DFT (LDA) run on Sn₃Se₂Te (P-3m1) finished: isotropic shear modulus μ (Hill approximation) = 31.36 GPa, VRH Young's modulus = 79.45 GPa, elastic constant C11 = 97.53 GPa, elastic constant C12 = 28.75 GPa, elastic constant C13 = 44.99 GPa, elastic constant C33 = 78.31 GPa
PET-MAD-S 1.6 (machine-learned potential) run on 2H-SiC (P63mc), -1.2% uniaxial strain along [0001] finished: average lattice thermal conductivity at 300 K = 501.8 W/(m K), lattice thermal conductivity perpendicular to the c axis at 300 K = 529.2 W/(m K), c-axis lattice thermal conductivity at 300 K = 446.9 W/(m K), mean κ_lat of the monoisotopic crystal at T = 300 K = 552.6 W/(m K) [experimental value: SiC (6H, P63mc): thermal conductivity 4.9 W/(cm K) (293 K, doping 1e17 cm-3); unstrained SiC (6H, P63mc): thermal conductivity 4.9 W/(cm K) (in the basal plane, 298 K), thermal conductivity 273 W/(m K) (single crystal, along c, 300 K, semi-insulating)]
DFT-PBE run on purple plague (AuAl₂) finished: average DOS within approximately ±0.4 eV of the Fermi level = 0.286 states/eV per atom
DFT-PBEsol run on NaSbN2 (R-3m) finished: computed Eg = 1.62 eV
DFT-PBEsol run on NiAs-type scandium monotelluride finished: ab-plane electron-phonon resistivity at 300 K = 57.51 μΩ cm, c-axis electron-phonon resistivity at 300 K = 35.95 μΩ cm, electron-phonon coupling strength λ = 0.377, 300 K electron mean free path = 4.043 nm
DFT-PBEsol run on AlB2-type tantalum diboride finished: average DOS within approximately ±0.2 eV of the Fermi level = 0.336 states/eV per atom, mean Fermi speed = 8.795 10⁵ m/s, direction-averaged Drude plasma frequency = 9.227 eV, Drude plasma frequency for light polarized in the basal plane = 9.113 eV, c-axis Drude plasma frequency = 9.451 eV, orientation-averaged ρλ product = 5.696 10⁻¹⁶ Ω m²
DFT-PBEsol run on CaCdC₂O₆ (R-3) finished: density = 3.831 g/cm^3, average distance from each atom to its closest neighbor = 1.498 Å, a = 4.977 Å, c = 16.52 Å, mean Cd-site bond distance (CN = 6) = 2.305 Å
rSCAN run on half-Heusler TiPdGe finished: compression modulus = 149 GPa
DFT-PBEsol run on AgZn (Fd-3m), in the LiZn lattice finished: average DOS within approximately ±0.2 eV of the Fermi level = 0.228 states/eV per atom, mean Fermi speed = 14.67 10⁵ m/s
PET-OMAD-S (machine-learned potential) run on CaPb₂Bi₂ (P-3m1) (remark: without LO-TO splitting) finished: highest optical phonon frequency at Γ = 110 1/cm
PET-OMat-S (machine-learned potential) run on TiTaNb2N4 (P4mm) finished: volume per atom = 10.7 Å³/atom
DFT-PBE run on Na₂HgO₂ (I4/mmm) finished: volume per atom = 16.2 Å³/atom [experimental value: volume 15.49 Å³/atom (diffraction)]
DFT (LDA) run on delta-TiCu finished: volume per atom = 13.1 Å³/atom [experimental value: volume 14.08 Å³/atom (diffraction)]
DFT-PBEsol run on HfTi₃C₄ (Pm-3m) finished: aggregate compressional wave velocity VP = 8.341 km/s, transverse elastic wave velocity in the polycrystal = 5.048 km/s, Debye temperature from elastic wave velocities = 757.2 K
DFT (LDA) run on BPSe₄ (I-4) finished: ΔHf = -0.06 eV/atom
DFT-PBE run on antifluorite dipotassium selenide finished: computed min. direct gap = 2.198 eV